{"formula": "CaSm", "sg": "R-3m", "xc": "MACE-MPA-0 (machine-learned potential)", "compression modulus [GPa]": 22}
{"formula": "m-HfO2", "xc": "PBE", "average volume per atom [Å³/atom]": 11.5, "observed": "volume = 11.53 Å³/atom (diffraction)"}
{"formula": "C3Co7Hg5", "sg": "Pmma", "xc": "PBE", "lattice constant a [angstrom]": 10.79, "cell parameter along the b axis [angstrom]": 2.752, "lattice constant c [angstrom]": 13.34}
{"formula": "Cr2PCl", "sg": "R3m", "case": "on the lattice of Mg2PCl", "xc": "rev-vdW-DF2", "average DOS within approximately ±0.2 eV of the Fermi level [states/eV per atom]": 0.372, "Fermi velocity averaged over the Fermi surface [10⁵ m/s]": 1.665, "spin polarisation near the Fermi level [%]": 99.68, "maximum local spin moment [Bohr magnetons]": 3.801}
{"formula": "rock salt NZr", "sg": "Fm-3m", "xc": "LDA", "average DOS within approximately ±0.2 eV of the Fermi level [states/eV per atom]": 0.325, "Fermi velocity averaged over the Fermi surface [10⁵ m/s]": 10.38}
{"formula": "HfZr3Ti2N6", "sg": "Amm2", "xc": "r2SCAN", "average volume per atom [Å³/atom]": 11.3}
{"formula": "ordered Sn0.5Ge0.5S0.25Se0.75", "sg": "Pm", "case": "-2.4% strain applied along the [100] axis", "xc": "mBJ", "calculated VBM–CBM gap [eV]": 0.79}
{"formula": "O9Pb3SnTi2", "sg": "Cm", "case": "-1% strain applied along the [001] axis", "xc": "PBE", "longest Ti bond length in the first coordination shell [angstrom]": 1.742, "mean transverse strain ε_trans [%]": 0.139}
{"formula": "Sr2SnTiO6", "sg": "I4/m", "xc": "PBEsol", "theoretical density [g/cm^3]": 5.805, "mean NN distance [angstrom]": 2.092, "lattice constant a [angstrom]": 5.585, "lattice constant c [angstrom]": 8.030, "Sn-site bond length averaged over the 6 nearest neighbours [angstrom]": 2.054}
{"formula": "CuMn4O8", "sg": "R-3m", "xc": "PBEsol", "ΔH_f [eV atom⁻¹]": -1.54}
{"formula": "PbTe2Zn", "sg": "R-3m", "case": "cell parameters taken from CdZnTe2", "xc": "PBE", "mean NN distance [angstrom]": 2.909, "Pb-site bond length averaged over the 6 nearest neighbours [angstrom]": 3.137}
{"formula": "AuMn", "sg": "Pm-3m", "case": "-0.5% strain applied along the [001] axis", "xc": "vdW-DF", "total magnetic moment per atom [Bohr magnetons per atom]": 0.00}